Calculated properties

At the DFT (PBE) level, SnAg2Mn (Fm-3m) shows a V/N of 18.8 A^3/atom.
According to DFT (PBEsol), Ge3ZrPtS7 (I4mm) has a V/N of 22.0 A^3/atom.
At the DFT (r2SCAN) level, La2O2Se (P-3m1) ((10-10)-plane biaxial strain: -0.5%) shows a V/N of 20.6 A^3/atom. Experiment gives unstrained La2O2Se (P-3m1) a volume of 20.44 Å³/atom (diffraction).
At the PW91 level, Ge2SSe (P4/mmm) shows a V/N of 22.2 A^3/atom.
According to DFT (PBEsol), NiPdS2 (Pmm2) has a V/N of 16.8 A^3/atom.
At the GFN1-xTB (tight binding) level, VTiCN (P4/mmm) (+3% [001] uniaxial strain) shows a V/N of 8.9 A^3/atom.
At the DFT (PBE) level, TaNb3C4 (Pm-3m) shows a V/N of 11.3 A^3/atom.
According to MACE-MPA-0 (machine-learned potential), HfWO5 (Pmn21) has a V/N of 14.7 A^3/atom.
At the DFT (PBEsol) level, GaNi2Sb (Pmn21) (+1.2% [001] uniaxial strain) shows a V/N of 14.8 A^3/atom.
According to DFT (r2SCAN), Au2LiNaGe2 (Imm2) ((100)-plane biaxial strain: +2.4%) has a V/N of 19.3 A^3/atom.
According to PET-OMat-S (machine-learned potential), TaNb2VO10 (Pm) (remark: doubtful: it relaxed to a cell whose proportions differ from the given one's by over 8%) has a V/N of 17.7 A^3/atom.
According to DFT (PBEsol), perovskite PdCaH3 has a V/N of 9.9 A^3/atom.